Simulation summary

| formula | space group | case | method | remark | highest Γ-point phonon frequency [cm⁻¹] | experiment |
|---|---|---|---|---|---|---|
| SnGeSiO6 | P312 | -4.5% biaxial strain in the (0001) plane | SevenNet-l3i5 (machine-learned potential) | without LO-TO splitting | 794 | - |
| cubic CdSe | F-43m, No. 216 | +3% [110] uniaxial strain, lateral dimensions fixed | SevenNet-l3i5 (machine-learned potential) | without LO-TO splitting | 155 | unstrained CdSe (zincblende, F-43m): zone-centre TO phonon 169 cm⁻¹ (300 K) |
| Sc3AlN4 | I4/mmm, No. 139 | - | r²SCAN | without LO-TO splitting | 610 | - |
| HfPt4Se9Te | P3m1, No. 156 | (0001) in-plane biaxial strain of +2.4% | rVV10 | without LO-TO splitting | 207 | - |
| Ca2STe | P4/mmm | - | r²SCAN | without LO-TO splitting | 239 | - |
| Ta5Zn | P-62m, No. 189 | - | r²SCAN | without LO-TO splitting | 184 | - |
| RuGe2 | C2/m | at 5 GPa | GGA-PBEsol | without LO-TO splitting | 349 | - |
| LiTlZrF6 | P312 | +3% biaxial strain in the (0001) plane, other dimensions held | r²SCAN | without LO-TO splitting | 564 | - |
| LiZn2GaCd | I-4m2, No. 119 | - | HISS | doubtful: it relaxed to a cell whose proportions differ from the given one's by over 8%; without LO-TO splitting | 222 | - |
| Sc2Hf2BiSb | I4mm, No. 107 | - | GGA-PBEsol | without LO-TO splitting | 216 | - |
| cubic Y2O3 | - | - | HSE | without LO-TO splitting | 596 | highest zone-centre phonon 592 cm⁻¹ (powder, Raman) |
| Li3MoO3F3 | R3, No. 146 | external pressure of 3 GPa | GGA-PBEsol | without LO-TO splitting | 928 | - |